Crystal, Symmetry, System, Functional, Result, lab value
tetragonal hafnium oxide, -, "uniaxial strain ∥ [110]: +1.6%, transverse dimensions constant", AK13, electron effective mass 0.90 mₑ, -
Mo2Ag2NiAl3, P4mm, -, BEEF-vdW, E_form 0.1 eV per atom, -
Fe7Pt2Pd5, P4/mmm, -, DFT-r2SCAN, net spin moment 1.7 μ_B/atom, -
Sc3TiPd12, P-3m1, -, SevenNet-0 (machine-learned potential), B_0 144 GPa, -
BaSrCuAsO, P-1, -, DFT-PBEsol, B_0 58 GPa, -
Lu4ZrSn3O14, R-3m, -, DFT-PBEsol, E_form -2.9 eV per atom, -
BaSrSc2F10, C2, -, DFT-PBEsol, E_form -3.9 eV per atom, -
vacancy-ordered double perovskite potassium hexachlorostannate, Fm-3m, -, DFT-PBEsol, volume per atom 27 Å³/atom, volume 27.45 Å³/atom (diffraction)
AuSnBi, F-43m, -, BEEF-vdW, E_form 0.0 eV per atom, -
B4P3As, P3m1, -, WC, direction-averaged hole mass m_h (harmonic mean) 0.338 mₑ, -
1T-platinum disulfide, P-3m1, -, rVV10, volume per atom 19 Å³/atom, volume 18.26 Å³/atom (diffraction)
Ru7Co, Fm-3m, "(001) biaxial strain, ε = +1.6%", DFT (LDA), volume per atom 13 Å³/atom, -